DFT results

## Yb3B5O12 (Pmna)
r²SCAN results
bulk modulus B: 204 GPa

## OsB (P-6m2)
r²SCAN results
bulk modulus B: 374 GPa
experiment: bulk modulus 431 GPa (powder)

## LiTi3O6 (Cm)
r²SCAN results
bulk modulus B: 184 GPa

## IrMgO4 (P2/c)
r²SCAN results
bulk modulus B: 152 GPa

## B20 NiSi (P213)
r²SCAN results
bulk modulus B: 204 GPa
experiment: bulk modulus 161 GPa (powder, diamond anvil cell XRD at room temperature)

## Mn2ErO5 (Pbam)
r²SCAN+U results
bulk modulus B: 181 GPa

## ordered Ba0.4Ca0.6AlSi (P-6m2)
r²SCAN results
bulk modulus B: 56 GPa

## Ni2LaSi2 (I4/mmm)
PBEsol results
bulk modulus B: 132 GPa